Ga2AlNAs2 (Cm) / MACE-MPA-0 (machine-learned potential) / compression modulus: 67 GPa
Na₂Nb₂Se₃Te (No. 8) / r²SCAN (remark: doubtful) / harmonic mean of the directional hole effective masses: 0.737 m_e
Pb₅SnS₅Se (No. 6), neutral S-site vacancy (V_S) (site 3 of 5), relative to the pure elements, supercell of 24 atoms / r2SCAN+rVV10 / formation energy E_f: 2.50 eV
Rb (rubidium) (No. 139), (001) surface, 5.3 Å thick layer / WC (remark: doubtful) / electron work function: 0.39 eV; vs expt.: Rb (Im-3m): work function = 2.2 eV (polycrystal, preferred literature value)
Zn2SiO4 (R-3) / r²SCAN / atomic volume: 12.4 Å3/atom; vs expt.: volume = 12.46 Å³/atom (diffraction)
ZrIrIn₅ (No. 123), Hf on the Zr site (Hf_Zr), 1 in every 4 substituted / r2SCAN-L (remark: doubtful: it includes the strain energy of another functional's geometry) / substitution energy E_sub: 0.72 eV
C₂N₂H₅Cl (No. 36), sheet, 1 monolayer / rSCAN (remark: doubtful) / EA: 2.34 eV
rock-salt ScSe (Fm-3m), Lu substituting for Sc, 1 in 16 / r2SCAN+SOC (remark: doubtful: it includes the strain energy of another functional's geometry) / substitution energy E_sub: 0.09 eV
Ag₂Cr₂SiS₆ (No. 12), (010) surface, 15.4 Å thick layer / r²SCAN (remark: not the ground state) / E_surf: 0.74 J m⁻²
Ta₇NbN₄ (No. 156), neutral Ta-site vacancy (V_Ta) (site 1 of 7), 48-atom supercell / r²SCAN / average outward relaxation of the first-neighbor shell around the defect: 0.030 Å / greatest distance moved by any host atom: 0.069 Å
Zr₃GeO₈ (No. 121), Sn on the Zr site (Sn_Zr) (8-fold site), 1 in every 12 substituted / HSE / calculated largest gap near E_F: 4.981 eV / calculated energy gap between occupied and unoccupied states: 4.981 eV
In₄AlN₅ (No. 8), (010) surface, 6.9 Å thick layer / HSE / E_surf: 1.53 J m⁻²
cubic perovskite potassium copper fluoride, Li on the Cu site (Li_Cu), 1 in every 7 substituted / GGA-PBEsol / near-Fermi-level density of states (DOS, window half-width ≈ 0.4 eV): 0.315 states/eV per atom
TiPt₅P (No. 123), Te on the P site (Te_P), 1 in every 4 substituted / PET-OMat-S (machine-learned potential) / substitution energy E_sub: 2.25 eV
Sc₂Hf₂Zr (No. 166), (0001) surface, 13.0 Å thick layer / r²SCAN / electron work function: 4.30 eV
Pb₂MgGeSe₂S₂ (No. 5) / GGA-PBEsol (remark: doubtful: the cell and its end members may not have kept one structure) / mixing energy relative to Pb₂MgGeS₄ and Pb₂MgGeSe₄ in the Pmm2 structure: 5.725 meV per atom
ZrO2 (Pca21), (110) surface, 7.3 Å film / DFT-LDA / VBM depth below vacuum: 6.20 eV
Mg₃AgCu₂ (No. 123), (110) surface, 8.8 Å thick layer / r2SCAN+SOC / electron work function: 3.84 eV
InGeTe₃ (No. 162) / SG4 (remark: doubtful) / harmonic mean of the directional hole effective masses: 0.398 m_e
RhCo (No. 99), (110) surface, 3.7 Å thick layer / r²SCAN / magnetic moment per atom: 1.63 Bohr magnetons per atom
K₂ThSnSe₄ (No. 10), neutral Th-site vacancy (V_Th), 32-atom supercell / r2SCAN+rVV10 / calculated largest gap near E_F: 1.391 eV / calculated energy gap between occupied and unoccupied states: 0.758 eV
ramsdellite titanium dioxide, Y on the Ti site (Y_Ti), 1 in every 8 substituted / r2SCAN+D3(BJ) / calculated energy gap between occupied and unoccupied states: 1.175 eV
Pt5S8Se2 (P-3m1), As substituting for Se, 1 in 6 / r2SCAN+D3(BJ) / substitution energy E_sub: 0.63 eV
Ag₃PtF₇ (No. 8), neutral Ag-site vacancy (V_Ag) (3-fold site), relative to the pure elements, supercell of 33 atoms / HSE (remark: doubtful: it includes the strain energy of another functional's geometry) / formation energy E_f: 1.61 eV